SnAlNaO4 [#82] | r2SCAN | average volume per atom: 15.5 A^3/atom
Pt3Nb [#123] | PBEsol | average volume per atom: 15.4 A^3/atom; vs experimental value: Pt3Nb (P21/m): volume = 15.35 Å³/atom (diffraction)
β-cristobalite AlPO4 | PET-OMAD-S (machine-learned potential) | average volume per atom: 17.8 A^3/atom; vs experimental value: AlPO4 (P3121): volume = 12.89 Å³/atom (diffraction)
rock-salt CaO [#225] | PET-MAD-S 1.6 (machine-learned potential) | average volume per atom: 13.8 A^3/atom; vs experimental value: volume = 13.92 Å³/atom (300 K, diffraction)
In3P2As [#21] | GFN1-xTB (tight binding) | average volume per atom: 27.0 A^3/atom
ordered Cd0.25Mg0.75O [#115] | HSE06 | average volume per atom: 12.9 A^3/atom
AlB5N6 [#156], at p = 5 GPa | r2SCAN | average volume per atom: 6.5 A^3/atom
SnMoS4 [R3m] | LDA | average volume per atom: 18.8 A^3/atom
Al2BAs3 [#119], +0.75% (001) biaxial strain | PBEsol | average volume per atom: 19.8 A^3/atom
Pb2SrCs2Se4 [#12], -1.5% (001) biaxial strain | r2SCAN | average volume per atom: 36.4 A^3/atom
Ta2TiC2 [#71] | HSE06 | average volume per atom: 12.6 A^3/atom
chalcopyrite ZnSiAs2 [I-42d], at 6 GPa | HSE06 | average volume per atom: 20.2 A^3/atom